Computed values

Crystal	Space group	System	Functional	Remark	Result	observed
Mg2Zn3Se4Te	Imm2	-	PET-MAD-S 1.6+D3(BJ) (machine-learned potential)	-	atomic volume 24.9 Å³/atom	-
MoCr2Al	Fm-3m	-	r²SCAN+SOC	doubtful	average DOS within approximately ±0.2 eV of the Fermi level 0.168 states/eV per atom; largest local magnetic moment (spin contribution) 2.058 μ_B; largest magnitude of the atomic orbital moment μ<sub>L</sub> 0.013 μ_B	-
InY<sub>2</sub>P	C2/m	-	DFT (PBEsol)	-	average DOS within approximately ±0.4 eV of the Fermi level 0.514 states/eV per atom	-
PbNiRhCd	F-43m	-	SevenNet-0 (machine-learned potential)	-	atomic volume 17.3 Å³/atom	-
HgCu<sub>2</sub>GeS<sub>2</sub>Te<sub>2</sub>	Fmm2	biaxially strained by +1.6% in the (010) plane	DFT (PBEsol)	-	softest optical mode frequency at q = 0 (negative if unstable) 23.44 1/cm	-
ZnHg<sub>2</sub>SnS<sub>4</sub>	I-42m	-	hybrid DFT (HSE06)	-	atomic volume 25.9 Å³/atom	-
Ca<sub>4</sub>SrBa<sub>3</sub>Sb<sub>4</sub>	Amm2	-	DFT (PBEsol)	-	theoretical band gap E<sub>g</sub> 0.00 eV	-
RuBa<sub>2</sub>H<sub>6</sub>	Fm-3m	-	DFT (PBEsol)	-	atomic volume 14.0 Å³/atom	-
half-Heusler FeNbSb	-	biaxially strained by -3% in the (001) plane	M11	-	theoretical band gap E<sub>g</sub> 5.72 eV	unstrained FeNbSb (F-43m): band gap = 0.51 eV (at an unstated temperature, from high-temperature transport measurements)
NbTaAu<sub>2</sub>Ag<sub>4</sub>S<sub>8</sub>	P-4m2	biaxially strained by -1% in the (001) plane	SevenNet-0+D3(BJ) (machine-learned potential)	-	strain energy E<sub>s</sub> 0.772 meV per atom; direction-averaged in-plane stress σ<sub>ip</sub> (positive for tension) -0.481 GPa	-
Cd<sub>2</sub>ZnAl<sub>3</sub>La<sub>6</sub>	Cmmm	-	r²SCAN+D4+SOC	-	atomic volume 28.1 Å³/atom	-
Sc<sub>4</sub>AsP<sub>2</sub>Bi	P2/m	-	PET-MAD-S 1.6 (machine-learned potential)	-	B<sub>0</sub> 83 GPa	-
NaBO2	Cmc21	+1.5% uniaxial strain along [010]	DFT (r2SCAN)	-	softest optical mode frequency at q = 0 (negative if unstable) 49.34 1/cm	-
Ga2AsN	Cm	-	PET-OMAD-S (machine-learned potential)	-	frequency of the highest optical mode at Γ in the computed cell 571.5 1/cm; ΔH<sub>mix</sub> relative to GaN (P63mc) and GaAs (P63mc) 175.6 meV per atom	-
Sn<sub>2</sub>ReTiS<sub>8</sub>	C2/m	keeping the ZrReSn<sub>2</sub>S<sub>8</sub> lattice	PET-MAD-S 1.6 (machine-learned potential)	without LO-TO splitting	highest optical phonon frequency at Γ 368 1/cm	-
SnSSe	Pmn2<sub>1</sub>	-	rVV10	-	atomic volume 25.4 Å³/atom	-
Heusler HfPd2Sn	Fm-3m	-0.8% biaxial strain in the (001) plane	DFT (LDA)	-	atomic volume 16.9 Å³/atom	-
SrCdCu4O6	Pmm2	+1.2% biaxial strain in the (001) plane	r²SCAN+D3(BJ)	-	atomic volume 12.4 Å³/atom	-
Al<sub>2</sub>In<sub>4</sub>NSbAs<sub>4</sub>	Pm	under uniaxial strain of +1% in the [100] direction	DFT (LDA)	-	atomic volume 24.4 Å³/atom	-
Sn3GeO8	P-4m2	+2% biaxial strain in the (110) plane, other dimensions held	DFT (PBEsol)	doubtful	average high-frequency dielectric constant 4.512; zero-frequency electronic refractive index (directional average) 2.124	-
Hf4CN3	P-3m1	-	PET-OMat-S (machine-learned potential)	-	second-order elastic constant C<sub>44</sub> 111.1 GPa; Poisson's ratio from the Hill-averaged bulk and shear moduli 0.243; longitudinal wave speed c<sub>L</sub> in a polycrystal 5.625 km s⁻¹; polycrystalline transverse sound velocity 3.279 km s⁻¹; θ<sub>D</sub> from the mean sound velocity 473.5 K	-
Ga<sub>4</sub>MgSr	P6/mmm	-	r²SCAN+SOC	-	theoretical band gap E<sub>g</sub> 0.00 eV	-
AlW<sub>6</sub>Ge	Pm-3	-	DFT (r2SCAN)	without LO-TO splitting	highest optical phonon frequency at Γ 353 1/cm	-
Ga<sub>4</sub>ZnP<sub>4</sub>S	R3m	ε<sub>biax</sub> = +1.5% in the (11-20) plane, all other strains zero	vdW-DF2	-	strain energy E<sub>s</sub> 4.282 meV per atom; direction-averaged in-plane stress σ<sub>ip</sub> (positive for tension) 2.125 GPa	-
alpha-Cr<sub>2</sub>Ti	-	biaxially strained by -3% in the (001) plane	HSEsol	-	theoretical band gap E<sub>g</sub> 0.00 eV	-
LaCO3F	P-62m	-	DFT (PBEsol)	-	static dielectric constant ε<sub>0</sub> 14.1	-
B20 CrSi	-	-	PBEsol+DMFT	-	largest lasting magnetic moment of any d shell in the paramagnetic regime 0.583 μ_B; largest instantaneous d-shell magnetic moment 2.018 μ_B; mass enhancement m*/m 1.573	-
B<sub>2</sub>NP	P-4m2	biaxially strained by +3% in the (110) plane	PET-OMat-S (machine-learned potential)	-	softest optical mode frequency at q = 0 (negative if unstable) 246.0 1/cm	-
TaKO<sub>3</sub>	Cmmm	-	hybrid DFT (HSE06)	-	ΔE<sub>f</sub> -2.71 eV atom⁻¹	TaKO3 (perovskite, Pm-3m): formation enthalpy = -1408 kJ/mol (powder, calorimetry)
Zn<sub>3</sub>SiGe<sub>2</sub>P<sub>6</sub>	C2	-	PET-MAD-S 1.6+D3(BJ) (machine-learned potential)	-	ΔE<sub>f</sub> -0.30 eV atom⁻¹	-
SnTiZr<sub>2</sub>	P4/mmm	-	SevenNet-l3i5 (machine-learned potential)	without LO-TO splitting	highest optical phonon frequency at Γ 168 1/cm	-
AlInSbBi	Pmm2	-	DFT (PBEsol)	-	frequency of the highest optical mode at Γ in the computed cell 293.2 1/cm; ΔH<sub>mix</sub> relative to In<sub>2</sub>SbBi (P-4m2) and Al<sub>2</sub>SbBi (P-4m2) 7.941 meV per atom	-